DFT results

- Bi2Si3S9 in P63/m: hybrid DFT (HSE06) mean atomic volume 27.0 Å³ per atom
- hexagonal ZrTi5 in #189: DFT (r2SCAN) mean atomic volume 18.3 Å³ per atom
- trigonal Ca2PdPtO6 in #149: DFT (r2SCAN) mean atomic volume 13.6 Å³ per atom
- monoclinic Ni4Au2Si7 in #12: DFT (r2SCAN) mean atomic volume 13.8 Å³ per atom
- tetragonal Ti6Fe2CoIr3 in #107: PET-OMat-S (machine-learned potential) mean atomic volume 14.2 Å³ per atom
- tetragonal Mn2VGeN in #140: DFT (r2SCAN) (remark: doubtful) mean atomic volume 12.6 Å³ per atom
- orthorhombic Hf4Zr2CoBi2 in #38: MACE-MPA-0 (machine-learned potential) mean atomic volume 21.7 Å³ per atom
- tetragonal Nb8Ni in #139: PET-OMat-S (machine-learned potential) mean atomic volume 17.5 Å³ per atom
- SrPdP in P63/mmc: DFT (PBEsol) mean atomic volume 21.4 Å³ per atom
- tetragonal LuPd4 in #87: DFT (r2SCAN) mean atomic volume 16.4 Å³ per atom
- orthorhombic Ag4Al3 in #71: DFT (PBEsol) mean atomic volume 16.1 Å³ per atom
- Rb2NbI6 in Fm-3m: DFT (r2SCAN) mean atomic volume 42.2 Å³ per atom
- Sn4GeS4Se6 in Cm: r2SCAN+D3(BJ) mean atomic volume 24.4 Å³ per atom
- orthorhombic VFeP in #62: DFT (r2SCAN) mean atomic volume 11.2 Å³ per atom
- Pt3Pd2Zn4 in P-3m1: PET-MAD-S 1.6 (machine-learned potential) mean atomic volume 14.3 Å³ per atom
- orthorhombic Rb2GeClI3 in #71: vdW-DF2 mean atomic volume 44.0 Å³ per atom
- hexagonal Hf6Sn2Ge in #189: PET-OMAD-S (machine-learned potential) mean atomic volume 20.7 Å³ per atom
- monoclinic CuAg3Cd2Ge2S4Se4 in #5: DFT (PBEsol) mean atomic volume 23.1 Å³ per atom
- rhombohedral Ba3Ca3AsP5 in #146: HSE12 mean atomic volume 29.3 Å³ per atom
- orthorhombic ZrWSi in #62: DFT (PBEsol) mean atomic volume 16.5 Å³ per atom
- tetragonal GaAl4As3Sb2 in #119: DFT (PBEsol) mean atomic volume 25.2 Å³ per atom
- tetragonal Sc2IrO6 in #136: MACE-MPA-0 (machine-learned potential) mean atomic volume 12.0 Å³ per atom
- triclinic CuHg2BSe3S in #1: DFT (r2SCAN) mean atomic volume 21.7 Å³ per atom
- rhombohedral Li2CaMgBr6 in #146: DFT (r2SCAN) mean atomic volume 26.0 Å³ per atom
- tetragonal Sc2HfIn3 in #123: MACE-MPA-0 (machine-learned potential) mean atomic volume 22.2 Å³ per atom
- Sc5SnBi4 in I4/m: DFT (r2SCAN) mean atomic volume 26.8 Å³ per atom
- trigonal SrMg2H6 in #162: hybrid DFT (HSE06) mean atomic volume 13.0 Å³ per atom
- Ta2NbAsP2 in Amm2: DFT (PBEsol) mean atomic volume 16.0 Å³ per atom
- monoclinic NaScP2O7 (sodium scandium diphosphate) in #5: DFT (r2SCAN) mean atomic volume 11.8 Å³ per atom; vs lab value: NaScP2O7 (P21/c): volume = 13.09 Å³/atom (293 K, diffraction)
- MgIn2SiO6 in I4/m: MACE-MPA-0 (machine-learned potential) mean atomic volume 10.5 Å³ per atom
- cubic Nb6GaGe in #200: DFT (PBEsol) mean atomic volume 16.7 Å³ per atom
- orthorhombic Hf5ScAu8 in #38: DFT (r2SCAN) mean atomic volume 18.9 Å³ per atom